Computed values

Compound & Space group & Theory & Remark & Result & observed \\
\hline
titanium dioxide & P-31m, trigonal & r²SCAN+rVV10 & - & ΔE_f -3.30 eV per atom & TiO2 (phase not stated): formation enthalpy = -944.7 kJ/mol, or -3.264 eV/atom (298 K) \\
Li9Cr2F15 & P-1, triclinic & r²SCAN+U & - & crystal density 3.07 g/cc; decomposition energy (negative if stable) 21 meV/atom & - \\
Rb2O2H(OH)·H2O & Pm & r²SCAN+rVV10 & - & net magnetic moment μ 0.00 μB per atom & - \\
tin monosulfide & Pmn21, orthorhombic & HSE06+D3 & - & net magnetic moment μ 0.00 μB per atom & - \\
Na2LiTbCl6 & R3, rhombohedral & DFT-PBEsol & 4f levels left out & calculated min. direct gap 5.26 eV & - \\
phenakite-type FLiBe & - & r²SCAN+rVV10 & - & average volume per atom 10.6 Å3/atom & volume = 10.82 Å³/atom (diffraction) \\
NBBF & Ccc2, orthorhombic & r²SCAN+rVV10 & - & net magnetic moment μ 0.00 μB per atom & - \\
La3AlO6 & Cmc21, orthorhombic & DFT (r2SCAN) & - & average volume per atom 15.6 Å3/atom & - \\
Ca3SnTe4 & I4/mmm & r²SCAN+rVV10 with independent particles and HSE06's gap & - & independent-particle electronic dielectric constant 10.84; spread in the absorption edge across light polarizations 1.27 eV; maximum theoretical power conversion efficiency (PCE) of a solar absorber layer 500 nm thick 33.3 %; α(589 nm) 47.92 per μm & - \\
cadmium hydroxybromide & R3m, rhombohedral & G0W0 with the Wannier-Mott model (from r²SCAN) & with the binding by the Wannier-Mott model & calculated optical energy gap from BSE on top of G0W0 3.59 eV & - \\
ZnNi2WO6 & R3, rhombohedral & DFT (r2SCAN) & - & ΔE_f -1.69 eV per atom & - \\
BiB3O6 & Pca21 & hybrid DFT (HSE06) & - & net magnetic moment μ 0.00 μB per atom & - \\
InHfF7 & Amm2 & DFT (r2SCAN) & - & crystal density 4.88 g/cc; decomposition energy (negative if stable) 51 meV/atom; atomization energy per atom 5.12 eV per atom & - \\
Ba2CaP2 & Ibam, orthorhombic & DFT (r2SCAN) & - & crystal density 3.72 g/cc; decomposition energy (negative if stable) 23 meV/atom; atomization energy per atom 3.86 eV per atom & - \\
LiRuGa2 & Fm-3m, cubic & DFT (r2SCAN) & - & ΔE_f -0.35 eV per atom & - \\
LiGe2N3 & Cmc21 & DFT-PBEsol & - & net magnetic moment μ 0.00 μB per atom & - \\